Calculated properties

PET-OMat-S (machine-learned potential) predicts that CuAg3Au3In5 (P3m1) has a volume per atom of 22.6 Å3/atom.
DD-RSH-CAM predicts that C12H12S4 (P2_1/c) (at 2 GPa) has a theoretical bandgap energy of 2.95 eV.
DFT-HSE06 predicts that Cm3CdO4 (R-3m) (remark: doubtful) has a theoretical bandgap energy of 0.00 eV.
PET-MAD-S 1.6 (machine-learned potential) predicts that ZnGeF6 (P-31c) has an E_form of -2.66 eV per atom.
DFT-r2SCAN predicts that KAlSTe (I212121) has a theoretical direct band gap of 3.540 eV.
HSE06+D3(BJ) predicts that C2N2O6S2 (C2/c) (remark: doubtful) has a harmonic average of the effective mass of holes over crystal directions of 7.538 m_e.
DFT-r2SCAN gives USb2 (Pnma) an E_form of -0.54 eV per atom. As measured, USb2 (P4/nmm) has a formation enthalpy of -173.6 kJ/mol (298.15 K, direct reaction calorimetry).
OFR2 predicts that HfWMn4 (F-43m) (+4.5% uniaxial strain along [111], other dimensions held) (remark: doubtful: the average over energy may be far from the value at the Fermi level itself, and can even change the other way) has a near-Fermi-level density of states (DOS, window half-width ≈ 0.2 eV) of 1.628 states/eV per atom.
DFT-r2SCAN gives BaAg2As2 (I4/mmm) (+0.8% uniaxial strain along [001]) a reflectance at 589 nm of 38.15 %, a real part of the complex refractive index at 589 nm of 2.939, an extinction coefficient κ (λ = 589 nm) of 1.868, a real part of the complex refractive index at 193 nm of 1.389 and an extinction coefficient κ (λ = 193 nm) of 1.791.
DFT-PBEsol gives CrFePt6 (P4/mmm) (+0.8% biaxial strain in the (110) plane) a near-Fermi-level density of states (DOS, window half-width ≈ 0.2 eV) of 1.252 states/eV per atom, a spin polarisation in the vicinity of the Fermi level of 27.99 %, a largest on-site spin moment of 3.252 μB, an energy relative to the unstrained structure of 1.765 meV atom⁻¹ and an average in-plane normal stress (+ tensile, − compressive) of 2.505 GPa.
SG4 gives Ga3B4As4Sb3 (R3m) (remark: doubtful: it includes the strain energy of another functional's geometry) an E_form of 0.20 eV per atom.
DFT-PBEsol predicts that Ag3C (P6_322) (on the lattice of Pd3C) has a near-Fermi-level density of states (DOS, window half-width ≈ 0.2 eV) of 0.618 states/eV per atom.
DFT-r2SCAN gives Mg2Sc2Au (I4/mmm) a volume per atom of 21.7 Å3/atom.
DFT-r2SCAN gives CrHfF6 (I4/mmm) (at 3 GPa) a magnetic moment of 0.50 Bohr magnetons per atom.
PBEsol+SOC predicts that Mn4HgO5 (I4/m) (spins alternating (001) planes) has a near-Fermi-level density of states (DOS, window half-width ≈ 0.4 eV) of 0.295 states/eV per atom, a largest on-site spin moment of 4.264 μB and a max. abs. orbital moment on a single atom of 0.002 μB.
DFT-r2SCAN gives Ti (R-3m) a volume per atom of 17.4 Å3/atom. Measurements on Ti (P63/mmc) find a volume of 17.64 Å³/atom (diffraction).
DFT-r2SCAN gives Hf2NiSi2 (C2/m) a unit-cell parameter a of 9.667 Å, a unit-cell parameter b of 3.854 Å, a cell length c of 9.385 Å, a density of 10.14 g/cm3, an average nearest-neighbor distance of 2.452 Å and an interaxial angle β in the conventional cell of 117.8 °.
DFT-r2SCAN predicts that Au4B (R-3m) (remark: doubtful) has a cell length c of 15.35 Å.
PET-OMat-S+D3(BJ) (machine-learned potential) gives Ba2TiSnO6 (Fm-3m) a volume per atom of 13.6 Å3/atom.
DFT-HSE06 gives Be2SbN3 (Cmc2_1) (remark: doubtful: two programs disagree under PBEsol) a Sb-site bond length averaged over the 4 nearest neighbours of 1.991 Å.
DFT-r2SCAN gives Zr3TiO8 (P-43m) (at 5 GPa) a theoretical bandgap energy of 3.92 eV.
PET-OMat-S (machine-learned potential) predicts that Nb8Co4SnSb3 (Cm) has a compression modulus of 148 GPa.
DFT-HSE06 predicts that Cr2TaNbC4 (P2/m) has a magnetic moment of 0.65 Bohr magnetons per atom.
DFT-PBEsol gives MgC2 (I4/mmm) (remark: without LO-TO splitting) a top zone-centre optical mode of 1884 cm⁻¹.
PET-OMAD-S+D3(BJ) (machine-learned potential) predicts that KBiSTe (R3m) (R3m order with 33% unlike pairs) has a volume per atom of 29.4 Å3/atom.
rMS-RPBEl predicts that CoPtCu6 (P-6m2) has a volume per atom of 12.1 Å3/atom.
DFT-PBEsol gives Cu3AgIn5 (I-4m2) a volume per atom of 19.8 Å3/atom.
B1WC gives 18R-ZnS a reflectance at 589 nm of 17.62 %, a real part of the complex refractive index at 589 nm of 2.447, a real part of the complex refractive index at 193 nm of 3.207 and an extinction coefficient κ (λ = 193 nm) of 1.145. In the lab, ZnS (phase not stated) shows a refractive index of 2.356 (298 K).
DFT-HSE06 gives Ag2ZnSiSSe3 (Cm) (-1.2% biaxial strain in the (001) plane) a theoretical direct band gap of 2.013 eV.
MACE-MPA-0 (machine-learned potential) predicts that ZnAl4As4Te (R3m) has a lowest zone-centre optic mode frequency (negative when imaginary) of 38.82 cm⁻¹.
r2SCAN+D3(BJ) gives InTeBr (C2/m) an E_form of -0.77 eV per atom.
r2SCAN+rVV10 predicts that NiOF3 (C2/m) has a volume per atom of 12.1 Å3/atom.